Computed values

At the rev-vdW-DF2 level, H$_2$NiO$_2$ (C2/m) shows a mean distance d$_{avg}$ of the 6 nearest atoms from the Ni site of 2.071 Å. According to PET-OMat-S (machine-learned potential), Nb4Pb3 (I4/mmm) (remark: without LO-TO splitting) has an ω$_{max}$(Γ) of 206 1/cm. At the r2SCAN level, Mg2LaSbO6 (R3) shows a CBM effective mass of 0.48 m_e. According to EV93, MnFePtNi$_5$ intermetallic (P4/mmm) has a N(E) within ~0.2 eV of E$_F$ of 0.653 states/eV per atom, a near-E$_F$ spin polarization of -45.29 % and a maximum spin magnetic moment on a single atom of 3.399 μB. According to PBEsol, V$_4$AlSn intermetallic (I422) has a formation energy from the elements of 0.2 eV atom⁻¹. At the EAM (force field) level, ZrPd$_4$Au$_4$ intermetallic (I4/mmm) shows an elastic stiffness c44 of 45.11 GPa, a polycrystalline Poisson's ratio ν (Hill average) of 0.410, a polycrystalline P-wave velocity of 3.649 km s⁻¹, a v$_t$ (polycrystal) of 1.426 km s⁻¹ and a θ$_D$^el of 187.6 K. According to optB88-vdW, Zr2Si (I4/mcm) has a N(E) within ~0.2 eV of E$_F$ of 0.540 states/eV per atom. At the r²SCAN+SOC level, Ta$_2$Ge (tantalum germanide) (I4/mcm) shows a calculated band gap of 0.0 eV. Experiment gives Ta2Ge (phase not stated) a band gap of 0 eV (a metal, no gap). According to PET-OMat-S (machine-learned potential), ScAgSn$_2$Se$_4$ (scandium silver tin selenide) (P1) has a formation energy from the elements of -0.7 eV atom⁻¹. At the PBEsol level, M-Nb$_2$O$_5$ (I4/mmm) (uniaxial [110] strain of +2%) shows a lowest zone-center optical phonon frequency (negative if imaginary) of 34.85 1/cm. At the HSE06 level, CaAuAs (calcium gold arsenide) (I4$_1$md) shows a calculated band gap of 0.0 eV. According to rVV10, C$_4$H$_{20}$B$_4$F$_2$N$_2$O$_6$ (P$\bar{1}$) (at 3 gigapascals) has a CBM effective mass of 3.30 m_e. At the B3LYP level, thortveitite (Sc$_2$Si$_2$O$_7$) shows a calculated minimum direct band gap of 6.728 eV. At the PBEsol level, NiMn2TiO6 (R3) shows a magnetization M of 0.4 μB/atom. According to MACE-MPA-0 (machine-learned potential), MnCuGa$_2$ intermetallic (P4/mmm) has a lowest zone-center optical phonon frequency (negative if imaginary) of 85.61 1/cm. According to RPA@r²SCAN, Mg$_2$LaSi$_2$ (magnesium lanthanum silicide) (P4/mmm) has a formation energy from the elements of -0.5 eV atom⁻¹. At the MACE-MPA-0+D3(BJ) (machine-learned potential) level, InPTe (C2/m) shows an incompressibility of 21 GPa. At the PBEsol level, Be$_4$CdTe$_5$ (beryllium cadmium telluride) (I$\bar{4}$m2) shows a formation energy from the elements of -0.3 eV atom⁻¹. At the LDA level, a sheet of NiO shows a work function φ of 5.3 eV. According to PBEsol, UCoGa$_5$ intermetallic (P4/mmm) has a formation energy from the elements of -0.3 eV atom⁻¹. According to r2SCAN, Ba$_3$WO$_6$ (barium tungsten oxide) (Fm$\bar{3}$m) (at 5 gigapascals) has a calculated minimum direct band gap of 3.226 eV. At the BEEF-vdW level, V$_3$Mo$_2$Cr$_4$ intermetallic (P$\bar{3}$m1) (at 5 gigapascals) shows a V/N of 13 A^3/atom. According to PET-OMat-S (machine-learned potential), Pb$_2$CoTeO$_6$ (R$\bar{3}$) (uniaxial [0001] strain of +1.2%) has a V/N of 13 A^3/atom. In experiments on unstrained Pb2CoTeO6 (Fm-3m), the volume is 12.82 Å³/atom (diffraction). At the TM level, Ba2NiPtRu2Ge4 (P-4m2) (+2.25% biaxial strain in the (001) plane) shows a calculated band gap of 0.0 eV.